Computed values

orthorhombic FeCrGaO4 (space group Imma) was studied in PBE+U, where its lattice constant a equals 6.066 Å, its lattice constant b equals 6.111 Å and its lattice constant c equals 8.385 Å.
β-Zr2N2S (P = 1.5 GPa) was studied in DFT-PBEsol, where its lattice constant a equals 3.584 Å, its lattice constant c equals 12.67 Å, its density equals 5.716 g/cm³, its mean distance to the nearest neighbour equals 2.249 Å, its shortest distance from S to its first shell of neighbours equals 2.784 Å and its longest distance from S to its first shell of neighbours equals 3.094 Å. Experiment gives Zr2N2S (P63/mmc) at ambient pressure a = 3.602, c = 12.817 Å (powder, diffraction).
trigonal HfSnS4 (space group P-3m1) was studied in PBE+D3(BJ), where its lattice constant a equals 3.636 Å, its lattice constant c equals 11.59 Å, its density equals 5.321 g/cm³ and its mean distance to the nearest neighbour equals 2.561 Å.
hexagonal NaBe3NiF9 (space group P-6c2) was studied in PBE+U, where its lattice constant a equals 6.426 Å and its lattice constant c equals 9.676 Å.
Ti2NbN3 (space group P-3m1) (+0.75% uniaxial strain along [0001]) was studied in DFT-PBE, where its lattice constant a equals 3.026 Å, its lattice constant c equals 7.580 Å, its density equals 6.372 g/cm³, its mean distance to the nearest neighbour equals 2.138 Å, its shortest distance from Ti to its first shell of neighbours equals 2.120 Å and its longest distance from Ti to its first shell of neighbours equals 2.139 Å.
Within rVV10, monoclinic SnGeSb4Te8 (space group C2/m) is found to have a lattice constant a of 27.84 Å, a lattice constant b of 4.402 Å, a lattice constant c of 7.646 Å, a density of 6.051 g/cm³, a mean distance to the nearest neighbour of 3.070 Å and a β of the conventional cell of 95.42 °.
monoclinic HfTi3O8 (space group C2/m) was studied in DFT-PBEsol, where its lattice constant a equals 9.270 Å, its lattice constant b equals 6.028 Å, its lattice constant c equals 4.654 Å, its density equals 5.748 g/cm³, its mean distance to the nearest neighbour equals 1.958 Å and its β of the conventional cell equals 90.38 °.
Within DFT-PBEsol, wurtzite GaN (space group P63mc) is found to have a lattice constant a of 3.181 Å, a lattice constant c of 5.184 Å, a density of 6.120 g/cm³ and a mean distance to the nearest neighbour of 1.945 Å. Measurements on GaN (P63mc) find a = 3.189, c = 5.184 Å (α) and a density of 6.1 g/cm³ (hexagonal, 293 K).